Computed values

marcasite ruthenium diphosphide / DFT (PBEsol) (remark: doubtful) / directional harmonic mean hole mass ⟨1/mh*⟩⁻¹: 0.255 m₀
rhombohedral TiSiC2 (No. 160), constrained to the ZrSiC2 lattice / DFT (PBEsol) (remark: doubtful) / directional harmonic mean hole mass ⟨1/mh*⟩⁻¹: 0.674 m₀
gamma-silicon nitride, biaxial ε∥ = -0.8%, (001) plane / DFT-LDA / calculated lowest direct band-gap energy E_dir: 3.252 eV; vs experiment: unstrained Si3N4 (γ, spinel, Fd-3m): band gap = 5.05 eV (direct)
tetragonal In3PAs2 (No. 119) / MACE-MPA-0 (machine-learned potential) / cell volume per atom: 29 Å3/atom
trigonal VMoC (No. 156), biaxial ε∥ = -1%, (11-20) plane / rev-vdW-DF2 / cell volume per atom: 12 Å3/atom
W3TaS2Se6 (Pm) / r2SCAN meta-GGA (remark: doubtful: it includes the strain energy of another functional's geometry) / ΔHf: -0.7 eV/atom
rhombohedral PbSnI6 (No. 146), -2.4% axial strain in the [11-20] direction / r2SCAN+D3(BJ) / directional harmonic mean hole mass ⟨1/mh*⟩⁻¹: 0.986 m₀ / elastic strain energy: 1.226 meV/atom / axial stress under uniaxial loading (tensile positive): -0.378 GPa
MoTe2, sheet / rev-vdW-DF2 / lowest zone-center optical phonon frequency (negative if imaginary): 115.0 cm⁻¹
CsF (P63/mmc) / B3PW91 / calculated energy gap: 7.1 eV; vs experiment: CsF (Fm-3m): band gap = 9.9 eV
Al2AsSb (P-4m2), +2% uniaxial strain along [110], other dimensions held / HSE06 hybrid DFT / calculated lowest direct band-gap energy E_dir: 1.372 eV
cubic ordered Si0.875Ge0.125 (No. 215) / GFN1-xTB (tight binding) / cell volume per atom: 22 Å3/atom
HfZr3O8 (P-4m2), -1.6% biaxial strain in the (001) plane / DFT (PBEsol) / cell volume per atom: 11 Å3/atom
Al2InGaO6 (R3), at 2 GPa / HSE06@PBE / calculated energy gap: 5.0 eV
tetragonal Ba2TiRuO6 (No. 123), biaxial ε∥ = -1%, (001) plane / TPSS / average DOS within approximately ±0.2 eV of the Fermi level: 0.311 states/eV per atom / spin polarization near the Fermi level: 23.32 %
cubic Mg3CTe (No. 221), biaxial ε∥ = -1.2%, (001) plane / DFT (PBEsol) / elastic strain energy: 2.459 meV/atom / avg. in-plane stress (+ = tension): -1.872 GPa
rhombohedral ordered RuGe0.25Si0.75 (No. 146) / MACE-MPA-0 (machine-learned potential) / bulk modulus B0: 171 GPa
cubic LiScAuSn (No. 216) / PET-OMat-S (machine-learned potential) (remark: without LO-TO splitting) / ω_max(Γ): 328 cm⁻¹
orthorhombic In4P2AsSb (No. 25), +1.5% axial strain in the [010] direction / PBE+D4 / elastic strain energy: 1.168 meV/atom / axial stress under uniaxial loading (tensile positive): 0.932 GPa
magnesium bromide, freestanding sheet / TPSS / calculated lowest direct band-gap energy E_dir: 4.805 eV
orthorhombic Li12Sc4SO11 (No. 38) / DFT (PBEsol) (remark: doubtful: the gap is so narrow that the bands may be crossed or inverted) / calculated lowest direct band-gap energy E_dir: 0.106 eV
hexagonal GaBNP (No. 187) / optB86b-vdW / directional harmonic mean hole mass ⟨1/mh*⟩⁻¹: 0.252 m₀
RuCoIrSi6 (I4mm) / DFT (PBEsol) / ΔHf: -0.5 eV/atom
hexagonal LaZn2 (No. 191), 3 GPa / DFT (PBEsol) / cell volume per atom: 20 Å3/atom; vs experiment: LaZn2 (Imma) at ambient pressure: volume = 23.00 Å³/atom (diffraction)
Cs2FI (R-3m) / vdW-DF-cx / cell volume per atom: 38 Å3/atom
tetragonal NaAgSc2Te2Se2 (No. 123), [110]–[001] shear strain: +1.8% / r2SCAN meta-GGA / nearest-neighbor distance averaged over all atoms: 2.859 Å / distance from scandium to the closest atom in its first coordination shell: 2.859 Å / longest Sc–X distance (X = first-shell neighbor): 2.938 Å
trigonal Cd5HgTe6 (No. 156) / DFT-LDA (remark: doubtful: the gap is so narrow that the bands may be inverted) / conduction-band effective mass: 0.03 m₀
cubic tungsten trioxide (No. 221) / RPBE / bulk modulus B0: 227 GPa; vs experiment: WO3 (P21/c): bulk modulus = 27 GPa
monoclinic AlB5N4P2 (No. 8) / PBE0@PBE / calculated energy gap: 2.1 eV
tetragonal ordered Hg0.5Zn0.5Te (No. 115) / DFT-LDA / calculated energy gap: 0.2 eV
CaCdO2 (P4/mmm) / DFT (PBEsol) / calculated lowest direct band-gap energy E_dir: 1.220 eV; vs experiment: Cd0.5Ca0.5O (alloy, Fm-3m): optical gap = 2.83 eV
orthorhombic gold(III) oxide (No. 43) / DFT (PBE) (remark: doubtful) / cell volume per atom: 14 Å3/atom; vs experiment: volume = 12.95 Å³/atom (diffraction)
GaAlN2 (P3m1) / r2SCAN meta-GGA / cell volume per atom: 11 Å3/atom